We ran r2SCAN+D3(BJ)-ATM on cubic GaInLa$_2$ in Fm$\bar{3}$m and found that its volume per atom is 28.6 Å^3/atom.
We ran PBEsol on HgMg2ZnTe4 in Pmm2 and found that its density is 5.329 g cm⁻³, its mean nearest-neighbor separation is 2.711 angstrom, its lattice parameter along the a axis is 4.490 angstrom, its b-axis lattice constant is 8.994 angstrom, its c lattice constant is 6.366 angstrom and its average bond length from Zn to its 4 closest atoms is 2.650 angstrom.
We ran r2SCAN on tetragonal NiMoTi$_6$ in I4/mmm and found that its volume per atom is 15.9 Å^3/atom.
We ran PBEsol on a manganese atom occupying a nickel lattice site (next to 3 Ni, 6 Ru and 5 Si) in trigonal NiRuSi in P3m1 (1 in every 12 substituted) and found that its density of states N(E) averaged over approximately E$_F$ ± 0.4 eV is 0.647 states/eV per atom, its degree of spin polarisation around E$_F$ is -3.19 %, its total spin moment per cell is 1.118 μB and its highest spin moment of any atom is 1.092 μB.
We ran PET-MAD-S 1.6 (machine-learned potential) on monoclinic Ti$_3$Zr$_5$Se$_8$ in Cm and found that its Hill shear modulus is 60.27 GPa, its E$_{VRH}$ is 150.7 GPa, its highest Γ-point phonon frequency of the simulation cell is 258.6 cm-1, its isotropic Poisson ratio (VRH) is 0.250, its polycrystalline P-wave velocity is 5.272 km/s and its transverse elastic wave velocity in the polycrystal is 3.044 km/s.
We ran MACE-MPA-0 (machine-learned potential) on an antimony atom occupying a mercury lattice site in tetragonal Zn$_2$HgCdTe$_4$ in P$\bar{4}$m2 (1 in every 4 substituted) and found that its substitution energy E$_{sub}$ is 1.40 eV.
When a tetragonal InLaO(1 0 0) slab in P4/nmm (t$_{film}$ = 8.1 Å) is calculated with GAM, the work function is 2.88 eV.
We ran PBEsol on monoclinic Sn$_3$Ba$_4$Ge$_9$ in Cm and found that its density of states N(E) averaged over approximately E$_F$ ± 0.4 eV is 0.428 states/eV per atom.
When α-copper gallium oxide is calculated with HSE12s, the computed widest band gap in the vicinity of the Fermi level is 2.706 eV and the computed energy of the lowest unoccupied state relative to the highest occupied state is 2.706 eV. Experimentally, it has a band gap of 2.55 eV (powder, optical absorption).
When the (11-20) surface of TaTi2O6 in P-31m (7.4 Å film) is calculated with r2SCAN, the net magnetization is 0.11 μB/atom.
We ran TPSS on a neutral S interstitial in 2H-CrS2 in P63/mmc (24-atom cell, Cr-rich) (remark: doubtful: it includes the strain energy of another functional's geometry) and found that its energy of formation is 2.97 eV.
We ran SCAN+rVV10 on a monoclinic SnBa$_5$S$_6$(0 1 0) slab in C2/m (t$_{film}$ = 13.3 Å) and found that its electron affinity χ is 1.05 eV.